{"formula": "BaPbS₂", "sg": "No. 166", "xc": "DFT (PBEsol)", "low-frequency dielectric constant": 30.9}
{"formula": "NaAg3TiSe4", "sg": "P-43m", "xc": "PET-OMAD-S (machine-learned potential)", "atomic volume [A^3/atom]": 25.9}
{"formula": "W₂NbB₂", "sg": "No. 127", "xc": "DFT (PBEsol)", "remark": "without LO-TO splitting", "highest phonon wavenumber at q = 0 (without LO–TO splitting) [cm^-1]": 594}
{"formula": "KRbBi₂S₄", "sg": "No. 5", "xc": "DFT (r2SCAN)", "conduction-band effective mass [mₑ]": 0.49}
{"formula": "tantalum diselenide", "sg": "No. 166", "case": "-2.25% uniaxial strain parallel to [112̄0]", "experiment": "unstrained TaSe2 (P63/mmc): volume = 21.67 Å³/atom (diffraction)", "xc": "HSE06+D3(BJ)", "atomic volume [A^3/atom]": 20.4}
{"formula": "EuAgTeF", "sg": "No. 129", "xc": "PBEsol+SOC", "magnetic moment per atom [μB/atom]": 1.74}
{"formula": "gallium nitride", "sg": "No. 136", "case": "4 GPa", "experiment": "GaN (F-43m) at ambient pressure: highest zone-centre phonon = 552 cm⁻¹", "xc": "DFT (r2SCAN)", "remark": "without LO-TO splitting", "highest phonon wavenumber at q = 0 (without LO–TO splitting) [cm^-1]": 772}
{"formula": "TaNbW4Mo2", "sg": "P-4m2", "xc": "DFT (r2SCAN)", "DOS within ~0.2 eV of E_F [states/eV per atom]": 0.394}
{"formula": "HfCuSn", "sg": "No. 186", "case": "+2% uniaxial strain parallel to [11̄00]", "xc": "MACE-MPA-0 (machine-learned potential)", "remark": "without LO-TO splitting", "highest phonon wavenumber at q = 0 (without LO–TO splitting) [cm^-1]": 204}
{"formula": "SrPdAl₃", "sg": "No. 107", "xc": "r2SCAN-L", "DOS within ~0.2 eV of E_F [states/eV per atom]": 0.434}
{"formula": "Y₂ScInN₄", "sg": "No. 65", "case": "+2.4% equibiaxial strain in (001)", "xc": "DFT-LDA", "calculated energy gap [eV]": 0.60}
{"formula": "LuCu₄In", "sg": "No. 216", "case": "+3.6% biaxial strain in (001), no Poisson relaxation", "xc": "OFR2", "DOS within ~0.2 eV of E_F [states/eV per atom]": 0.124, "total energy per atom referenced to zero strain [meV per atom]": 30.05, "mean biaxial stress (tension positive) [GPa]": 8.495}
{"formula": "Pb₂SeTe", "sg": "No. 129", "case": "+2.4% biaxial strain in (001), no Poisson relaxation", "xc": "PET-OMat-S (machine-learned potential)", "total energy per atom referenced to zero strain [meV per atom]": 11.99, "mean biaxial stress (tension positive) [GPa]": 2.258}
{"formula": "B8 aluminum phosphide", "xc": "GFN1-xTB (tight binding)", "remark": "without LO-TO splitting", "highest phonon wavenumber at q = 0 (without LO–TO splitting) [cm^-1]": 270}
{"formula": "HfZrRu2Sb2", "sg": "P-4m2", "case": "+1.2% uniaxial strain along [110]", "xc": "MACE-MPA-0 (machine-learned potential)", "total energy per atom referenced to zero strain [meV per atom]": 1.685, "axial stress under uniaxial loading (tensile positive) [GPa]": 2.147}
{"formula": "RbMgCsF₄", "sg": "No. 107", "xc": "DFT (r2SCAN)", "formation energy [eV atom⁻¹]": -3.35}
{"formula": "Mg₃CdZn₂Se₆", "sg": "No. 156", "xc": "DFT (PBEsol)", "formation energy [eV atom⁻¹]": -0.91}
{"formula": "BaPdZn₂", "sg": "No. 166", "case": "+3.6% equibiaxial strain in (0001)", "xc": "DFT (r2SCAN)", "calculated energy gap [eV]": 0.00}
{"formula": "Ba₂SbCl", "sg": "No. 166", "xc": "DFT-LDA", "direction-averaged hole mass m_h (harmonic mean) [mₑ]": 0.502}
{"formula": "SbScO₃", "sg": "No. 160", "xc": "DFT (r2SCAN)", "cell length a [Å]": 5.857, "unit cell dimension c [Å]": 7.466, "theoretical density [g/cm3]": 4.822, "average nearest-neighbor distance [Å]": 2.009, "mean nearest-neighbour (NN) distance of scandium for a coordination number of 6 [Å]": 2.141}
{"formula": "Fr2LiScBr2Cl4", "sg": "I4/mmm", "xc": "PET-MAD-S 1.6 (machine-learned potential)", "lowest zone-center optical phonon frequency (negative if imaginary) [cm^-1]": 36.86}
{"formula": "In₄SbP₃", "sg": "No. 8", "xc": "hybrid DFT (HSE06)", "calculated energy gap [eV]": 0.47}
{"formula": "Pd2B", "sg": "C2/m", "xc": "r2SCAN-L", "remark": "doubtful: it includes the strain energy of another functional's geometry", "formation energy [eV atom⁻¹]": -0.11}
{"formula": "Hf2ZnGa3", "sg": "R-3m", "xc": "DFT (PBEsol)", "electron-phonon resistivity at 300 K [μΩ-cm]": 21.5}
{"formula": "HfMnRuRh", "sg": "No. 216", "xc": "PET-OMat-S (machine-learned potential)", "lowest zone-center optical phonon frequency (negative if imaginary) [cm^-1]": 152.8}
{"formula": "zincblende SnGe", "case": "+4.5% equibiaxial strain in (001)", "xc": "DFT (PBEsol)", "atomic volume [A^3/atom]": 29.9}
{"formula": "Ti₃VC₂Sb₂", "sg": "No. 156", "xc": "DFT (r2SCAN)", "ab-plane electron-phonon resistivity at 300 K [μΩ-cm]": 17.76, "phonon-limited resistivity along the c axis at 300 K [μΩ-cm]": 52.94, "λ": 0.363, "conduction-electron mean free path at 300 K [nm]": 6.354}
{"formula": "Ba2RuInO6", "sg": "Fm-3m", "case": "+1.5% biaxial strain in the (111) plane, other dimensions held", "xc": "DFT (PBEsol)", "remark": "not the ground state", "calculated energy gap [eV]": 0.32}
{"formula": "Cu₂ZrSe₃", "sg": "No. 12", "xc": "r2SCAN+D3(BJ)", "atomic volume [A^3/atom]": 20.6}
{"formula": "YZrAl4", "sg": "F-43m", "xc": "PET-OMat-S (machine-learned potential)", "remark": "without LO-TO splitting", "highest phonon wavenumber at q = 0 (without LO–TO splitting) [cm^-1]": 432}
{"formula": "Hf₂VMo₂", "sg": "No. 166", "case": "+2.4% uniaxial strain parallel to [112̄0]", "xc": "PET-OMAD-S (machine-learned potential)", "remark": "without LO-TO splitting", "highest phonon wavenumber at q = 0 (without LO–TO splitting) [cm^-1]": 223}
{"formula": "Cu2As", "sg": "P4/nmm", "xc": "DFT-LDA", "DOS within ~0.2 eV of E_F [states/eV per atom]": 0.340}